CoPdPt2N (cobalt palladium platinum nitride) (P4/mmm, tetragonal), lattice parameters set to CoPdNi2N values by r²SCAN -> magnetic moment 0.45 μ_B/atom
TaV2S5Se (P3m1) by r²SCAN+D3(BJ) -> magnetic moment 0.29 μ_B/atom
NiCoS2 (nickel cobalt sulfide) (P-4m2, tetragonal), +1.5% strain along the [100] axis, no transverse cell relaxation by optB88-vdW -> magnetic moment 0.00 μ_B/atom
intermetallic MnV2 (I41/amd, tetragonal) by SCAN (remark: doubtful) -> magnetic moment 0.48 μ_B/atom
MnS (manganese sulfide) (I-4m2, tetragonal) by PBEsol+SOC -> magnetic moment 0.00 μ_B/atom
V4SnTe8 (vanadium tin telluride) (F-43m, cubic) by HSE -> magnetic moment 0.61 μ_B/atom
intermetallic Li2CuNi5 (I4/mmm, tetragonal) by r²SCAN -> magnetic moment 0.33 μ_B/atom
Ni3V2O8 (nickel vanadium oxide) (P-1, triclinic) by AM05 -> magnetic moment 0.31 μ_B/atom
Ni4Ag (Immm) by r²SCAN -> magnetic moment 0.54 μ_B/atom
intermetallic CoCu2In2 (P3m1, trigonal), at a pressure of 8 GPa by r²SCAN (remark: doubtful) -> magnetic moment 0.28 μ_B/atom
intermetallic Zr2VCr (R-3m, rhombohedral), lattice parameters set to Zr2VMo values by r²SCAN -> magnetic moment 0.50 μ_B/atom
intermetallic TaNbCo10 (C2/m, monoclinic) by r²SCAN -> magnetic moment 1.08 μ_B/atom
Fe2CoGe (iron cobalt germanide) (P4/mmm, tetragonal) by r²SCAN+rVV10 -> magnetic moment 1.81 μ_B/atom; vs lab value: Fe2CoGe (F-43m): saturation moment per atom 1.35 μB (polycrystal, 5 K, SQUID magnetometry at 5 T)
HfVPtS6 (hafnium vanadium platinum sulfide) (P3m1, trigonal), lattice parameters set to HfNbPtS6 values by r²SCAN+rVV10 -> magnetic moment 0.11 μ_B/atom
intermetallic MnIr3 (P4/mmm, tetragonal), (110) biaxial strain, ε = +1.5% by r²SCAN (remark: not the ground state) -> magnetic moment 0.00 μ_B/atom
BaSrFeTaO6 (F-43m) by LDA+U (remark: not the ground state) -> magnetic moment 0.50 μ_B/atom
FeTiF6 (iron titanium fluoride) (P-1, triclinic) by GGA-PBEsol (remark: not the ground state) -> magnetic moment 0.00 μ_B/atom
Ti2CrN (P-3m1) by HSE -> magnetic moment 0.00 μ_B/atom
MgMn3SeSTe2 (Pm) by mBJ (remark: not the ground state) -> magnetic moment 1.88 μ_B/atom
MgV2Br6 (magnesium vanadium bromide) (C2/m, monoclinic) by r²SCAN (remark: not the ground state) -> magnetic moment 0.67 μ_B/atom
L10 PdNi (P4/mmm, tetragonal) by TPSS -> magnetic moment 0.53 μ_B/atom
LuOsH6 (lutetium osmium hydride) (R-3m, rhombohedral) by SCAN+rVV10 -> magnetic moment 0.11 μ_B/atom
LiLu2RuO6 (lithium lutetium ruthenium oxide) (P21/c, monoclinic), -2.4% uniaxial deformation along [010] by GGA-PBEsol -> magnetic moment 0.30 μ_B/atom
Ga2InNi3Fe3Nb3 (Imm2, orthorhombic) by HSE -> magnetic moment 0.56 μ_B/atom